First-principles data

- Al1 Co4 Fe5 (P4/m, No. 83): r2SCAN meta-GGA volume per atom 11.4 Å3/atom
- Al1 Ga1 Se2 Si2 (P-3m1, No. 164), temperature: 300, mass of: Ga, mass: 130.0: Boltzmann equation in r2SCAN+D4, with Ga's mass set to 130 orientation-averaged phonon thermal conductivity at room temperature from the Boltzmann transport equation using r²SCAN and a modified mass for one element 17.53 W/(m K), largest principal value of the r2SCAN BTE lattice thermal conductivity tensor at room temperature with the mass of one element artificially altered 25.92 W/(m K), r2SCAN BTE phonon thermal conductivity κph in the direction of poorest heat conduction at room temperature, with one element assigned a different mass 0.74 W/(m K), r2SCAN-BTE phonon thermal conductivity anisotropy factor (highest/lowest direction) at room temperature after changing the atomic mass of one element 35.01, r2SCAN BTE isotope-pure κph at room temperature, averaged over directions, with one element assigned a different mass 19.28 W/(m K), mean phonon Γ/ω at room temperature (r2SCAN BTE, atomic mass of one species altered) 0.51 %
- Ca2 Ge1 N2 (P42/mbc, No. 135): r2SCAN meta-GGA rigidity modulus 60 GPa, modulus of elasticity 146 GPa
- Ba1 Ge1 Li2 S4 (I-42m, No. 121): HSE06 hybrid DFT calculated direct band gap 3.25 eV [measured: band gap 3.66 eV (tetragonal)]
- La3TiN4F (I4/mcm): r2SCAN meta-GGA ρ 6.53 g cm⁻³, energy relative to competing phases 9 meV per atom, E_coh per atom 6.11 eV per atom
- Ba3AlN3 (P-1): r2SCAN meta-GGA calculated bandgap 1.71 eV
- Ir2 Ni2 Rh1 (C2/m, No. 12): r2SCAN+rVV10 average interband ε2 from 800 to 2500 nm 113.9, average 700–1350 nm optical absorption per particle volume for a small spherical nanoparticle in water 1.7 μm² per μm³, average 400–700 nm optical absorption per particle volume for a small spherical nanoparticle in water 7.5 μm² per μm³
- Be1 Mg1 Se2 (R3m, No. 160): r2SCAN+rVV10 calculated direct band gap 3.32 eV
- MgAl2SiAs4 (Cmcm): r2SCAN meta-GGA ΔEf -0.45 eV per atom
- 1T-GeS2 (P-3m1, No. 164): r2SCAN+rVV10 volume per atom 19.8 Å3/atom [measured: GeS2 (I-42d): volume 22.88 Å³/atom (diffraction)]
- B2 Be1 S4 (I-4, No. 82): r2SCAN meta-GGA ρ 2.66 g cm⁻³, energy relative to competing phases 35 meV per atom, E_coh per atom 4.67 eV per atom
- Cs3AgMgSe2I2 (I-4m2): r2SCAN meta-GGA volume per atom 37.1 Å3/atom
- Pb1 Po3 Sn2 (I4/mmm, No. 139): r2SCAN+rVV10 ΔEf -0.20 eV per atom
- Li8 Na4 Sb1 Sn3 (R3m, No. 160): r2SCAN meta-GGA ΔEf -0.42 eV per atom
- Ge1 Sb1 Te3 (Pc, No. 7): perturbation theory (r2SCAN) AMSET input high-frequency relative permittivity 13.2
- USiO4 (I41/amd): r2SCAN+U thermal-conductivity-weighted median phonon mean free path Λ50 at 600 K (Boltzmann transport, r2SCAN with Hubbard U) 35.5 nm, four-phonon contribution to the total scattering rate of heat-carrying phonons at 600 K (BTE, r2SCAN+U) 8.0 %
- Pb2 S5 (C2, No. 5): optB86b-vdW magnetization M 0.00 Bohr magnetons per atom
- Cd1 Ge2 I6 (R-3, No. 148): HSE06 hybrid DFT calculated bandgap 2.83 eV
- Ag1 Cu2 Se4 V1 (P-42m, No. 111): r2SCAN meta-GGA calculated bandgap 0.86 eV
- Hf3 Ni3 Sc1 Te8 Tl1 (P3m1, No. 156), temperature: 300: Boltzmann equation in the hybrid HSE06 directionally averaged HSE06 κL at room temperature 0.72 W/(m K), HSE06-BTE phonon thermal conductivity at room temperature, minimised over all directions 0.10 W/(m K), max-to-min anisotropy ratio of the phonon thermal conductivity at room temperature from HSE06 BTE calculations 10.09, mean relative phonon linewidth at room temperature (BTE, HSE06) 2.59 %, relative weight of the Wigner coherence term in κ_lat at room temperature (BTE with the HSE06 hybrid functional) 14.17 %
- Pt1 Se1 Sn1 (P213, No. 198): HSE06 hybrid DFT calculated bandgap 0.79 eV
- TaNb2B3O12 (I41/amd), (103) surface: r2SCAN meta-GGA surface formation energy 0.93 J m-2
- La2Sc3O7 (C2/m): r2SCAN, for the best-conducting or the mean polarisation interband onset energy (interband ε₂ = 1, best-conducting or average polarisation) 5.21 eV, Epl of the lowest plasmon mode (best-conducting or average polarization) 1.64 eV
- Be2 Ga2 Nb3 Si2 (Immm, No. 71), spin-orbit: if heavy: phonons alone in r2SCAN, at 300 K phonon-limited electrical resistivity at room temperature 21.49 μΩ·cm, conduction-electron mean free path at room temperature calculated with r2SCAN plus any correction for spin-orbit interaction 11.3 nm